Calculated properties

PBE0@PBE predicts that tetragonal zirconium oxide(100) surface (film thickness 3.6 Å) has an E_vac − E_CBM of 1.53 eV. Experiment gives ZrO2 (phase not stated) an electron affinity of 2.5 eV.

r2SCAN gives the (001) surface of HfTiO4 [P2/c] (10.2 Å film) an E_vac − E_CBM of 3.86 eV.

PBEsol gives a neutral vacant oxygen site (Va_O) (site 4 of 4) in monoclinic ordered Sn₀.₂₅Si₀.₇₅O₂ [C2, No. 5] (24-atom cell, chemical potentials of the pure elements) a defect formation enthalpy ΔH_f of 3.58 eV.

PBEsol gives neutral copper at an interstitial site (Cuᵢ) in cubic Ge₇C [P4̄3m, No. 215] (32-site supercell, μ_Ge at the Ge-rich limit) a defect formation enthalpy ΔH_f of 0.85 eV.

PBE predicts that Cu3Au-type Ir₃Zr(111) surface (film thickness 11.5 Å) has an average distance from each atom to its closest neighbor of 2.763 Å, an extent of the slab's atomic coordinates along the surface normal of 9.175 Å and a minimum distance between any two atoms of 2.746 Å.

revPBE gives a film with its surfaces parallel to the (001) planes of Al₃Ru₂ (about 14 Å thick, with germanium in place of the outermost aluminum) a WF of 4.29 eV.

GW (G₀W₀@PBE) gives ferroelectric lithium metaniobate [R3c, No. 161] a theoretical band gap E_g of 5.04 eV. Experimentally, it has a band gap of 4.0 eV (approximate value).

r2SCAN gives the (11-20) surface of CrMoCN [P3m1] (7.0 Å film) (remark: doubtful: it includes the strain energy of another functional's geometry) a surface formation energy of 2.58 J/m2.

PBEsol predicts that orthorhombic NbTiSi₂(100) surface [Immm, No. 71] (film thickness 7.2 Å) has a WF of 4.04 eV.

PBEsol0 predicts that monoclinic ordered ScTa₀.₅Nb₀.₅O₄ [P2, No. 3] has a theoretical band gap E_g of 5.99 eV.

PET-OMat-S+D3(BJ) (machine-learned potential) gives orthorhombic RbCsSiBrI₅(010) surface [Imm2, No. 44] (film thickness 11.9 Å) a surface formation energy of 0.17 J/m2.

r2SCAN+rVV10 predicts that a 2D slab of rhombohedral ZnSnTe₂ [R3m, No. 160] (2 monolayers) (remark: doubtful) has an IP of 5.90 eV.

PET-OMat-S (machine-learned potential) gives a titanium dopant on a vanadium site (Ti_V) in trigonal Mo₃VN₄ [P3̄m1, No. 164] (substituted fraction x = 1/4) a substitution energy E_sub of -0.93 eV.

SevenNet-0 (machine-learned potential) gives a silver dopant on a palladium site (Ag_Pd) in tetragonal Pb₂Pd [I4/mcm, No. 140] (substituted fraction x = 1/8) a substitution energy E_sub of 0.68 eV.

PBE predicts that the (100) surface of TaNbN [P4/nmm] (7.9 Å film) has a surface formation energy of 2.35 J/m2.

PBEsol predicts that monoclinic Co₂GeS₂Se(001) surface [P2₁, No. 4] (film thickness 16.6 Å) has a theoretical band gap E_g of 0.15 eV.

LDA predicts that a film with its surfaces parallel to the (001) planes of Cu₂Ti (≈9-Å-thick layer with the outermost Cu substituted by Si, indices in the ordered crystal's lattice basis) has a WF of 3.71 eV.

r2SCAN+D3(BJ) predicts that trigonal ordered W₀.₅Mo₀.₅Se₀.₅S₁.₅ [P3m1, No. 156] has a volume per atom of 18.5 A^3/atom.

PBEsol+D3 gives a 2D slab of monoclinic AuLiI₄ [P2₁/c, No. 14] (number of layers: 1) a directionally averaged hole effective mass (harmonic mean) of 0.825 m₀.

LDA gives rhombohedral ordered PbSe₀.₅Te₀.₅(112̄0) surface [R3̄m, No. 166] (film thickness 4.4 Å) an E_vac − E_CBM of 3.65 eV.

r2SCAN gives a neutral nitrogen interstitial (Nᵢ) in tetragonal ordered In₀.₅Ga₀.₂₅Al₀.₂₅N [I4̄, No. 82] (32-atom cell, chemical potentials of the pure elements) (remark: doubtful: it includes the strain energy of another functional's geometry) a defect formation enthalpy ΔH_f of 3.94 eV.

PBE+D3 gives a neutral Cu-on-Au antisite in L12 Cu3Au [Pm-3m] (32-atom cell) a density of states within about 0.4 eV of the Fermi energy of 0.270 states/eV per atom.

MS2 predicts that a 2D slab of 2H-tungsten(IV) telluride (number of layers: 1) has a m_e* of 0.30 m₀.

LDA gives the (10-10) surface of CsC8 [P6/mmm] (4.3 Å film) a density of states within about 0.2 eV of the Fermi energy of 0.202 states/eV per atom.

PBE0 gives cubic SnTiBa₂O₆ [Fm3̄m, No. 225] a theoretical band gap E_g of 5.05 eV.

PBE predicts that orthorhombic TaCrSe₄ [Pmn2₁, No. 31] (remark: doubtful: it includes the strain energy of another functional's geometry) has a ΔH_f of -0.70 eV/atom.

PBEsol predicts that rhombohedral AlGaO₃(112̄0) surface [R3m, No. 160] (film thickness 9.2 Å) has a theoretical band gap E_g of 2.25 eV. Measurements on AlGaO3 (alloy, R-3c) find a band gap of 6.45 eV (film, XPS energy-loss onset).

PET-MAD-S 1.6 (machine-learned potential) predicts that monoclinic ordered ZnSn₀.₅Ge₀.₅N₂ [Pc, No. 7] has a B_0 of 161 GPa.

PBE+D4 predicts that a neutral vacant sulfur site (Va_S) (next to 1 Al and 2 Ga) in triclinic AlGaS₃ [P1̄, No. 2] (supercell of 30 atoms) has a theoretical largest gap near E_F of 1.210 eV and a theoretical gap between the highest occupied and lowest unoccupied levels of 1.210 eV.

PBE predicts that cubic carbon(111) surface [Fd3̄m, No. 227] (8.2 Å slab, dangling bonds saturated with H) has a surface energy referenced to the bulk and molecular H₂ of -1.051 J/m2.

LDA gives the (010) surface of ScInS3 [Cm] (7.6 Å film) an E_vac − E_CBM of 5.21 eV.

r2SCAN predicts that a nickel dopant on a chromium site (Ni_Cr) in rhombohedral copper chromium disulfide [R3m, No. 160] (substituted fraction x = 1/7) has an a-axis lattice constant of 3.514 Å, a cell length c of 18.24 Å, a ⟨d⟩ from the doped site to its 7 NNs of 2.472 Å and a relative variation of the volume per atom of -0.511 %.